Computed values

HfPo2 [P-3m1, No. 164] by r2SCAN+rVV10 → calculated band gap 0.00 eV
Mn3Pd3Pt2 [Cmmm] by r2SCAN → formation energy -0.56 eV per atom
LaRh2Al9 [I41/amd] by r2SCAN → electrons per atom (filled shells, Al 3p) 2.1, band centre from the Fermi level (filled shells, Al 3p) -4.21 eV
MgZrCu2 [P63/mmc, No. 194] by r2SCAN → colour CIELAB (L*) 75, colour CIELAB (a*) -1, colour CIELAB (b*) 1, colour CIELAB (C*) 1
Rb2KCu2Cl7 [I4/mmm, No. 139] by r2SCAN → Curie Weiss temperature -109 K
cubic ZnIn2S4 [Fd-3m] by r2SCAN shifted to the HSE06 gap → refractive index at long wavelengths 2.51, electronic permittivity 6.32, refractive index at 589 nm 2.67, onset of direct absorption at 1 per μm 2.75 eV, calculated onset above band gap 0.39 eV, onset of direct absorption at 10 per μm 3.84 eV [experiment: ZnIn2S4 (R3m): refractive index = 2.5 (single crystal, at 480 nm, interference fringes at 10 micrometre wavelength); ZnIn2S4 (phase not stated): electronic permittivity = 6 (in the basal plane, 300 K, uniaxial (non-spinel) modification, infrared)]
Ba3Pd2As4 [C2/m, No. 12] by r2SCAN+rVV10 → calculated band gap 0.00 eV
monoclinic K1.5Na0.5CrO4 by r2SCAN shifted to the HSE06 gap → refractive index at long wavelengths 1.85, electronic permittivity 3.41, refractive index at 589 nm 1.90, birefringence at long wavelengths 0.034, birefringence at 589 nm 0.038, Abbe number 20 [experiment: K1.5Na0.5CrO4 (hexagonal, P-3m1): refractive index = 1.7278 (at 589 nm, in the basal plane)]
Ca5TaN4F2 [Amm2, No. 38] by r2SCAN → shear modulus 34.8 GPa, Young's modulus 89.8 GPa, Poisson ratio 0.29, density 4.08 g/cm³, hydrostatic bulk modulus 71.4 GPa, universal anisotropy index 0.78
Cs2RuCl5F [I4mm] by r2SCAN+rVV10 → quadrupole coupling size (Ru) 203 MHz, highest NQR line (Ru) 61.0 MHz, field gradient Vzz (F) 12.5 ×10²¹ V/m², field gradient's asymmetry (F) 0.00
Sr4InN [Cmcm, No. 63] by r2SCAN+rVV10 (remark: elastically unstable) → density 4.06 g/cm³
Rb4PuF10 [P4/m, No. 83] by r2SCAN shifted to the HSE06 gap → refractive index at 589 nm (across c) 1.49, refractive index at 589 nm (along c) 1.56
Nb6RhPt [Pm-3] by r2SCAN → mean Bader charge (Nb) 0.66 e, mean Bader charge (Rh) -1.79 e, mean Bader charge (Pt) -2.14 e
Tl2SrPaBr8 [P2/m, No. 10] by r2SCAN+rVV10 → volume 38.3 Å³ per atom
AcBiOS2 [P4/nmm, No. 129] by r2SCAN shifted to the HSE06 gap+SOC → refractive index at long wavelengths 3.62, electronic permittivity 13.1, refractive index at 589 nm 3.73, birefringence at long wavelengths 1.213, birefringence at 589 nm 1.058, onset of direct absorption at 1 per μm 0.79 eV
Cs3B6H12Se4Br [P63mc, No. 186] by r2SCAN → electron mass (in the ab plane) 2.0 m_e, electron mass (along c) 2.4 m_e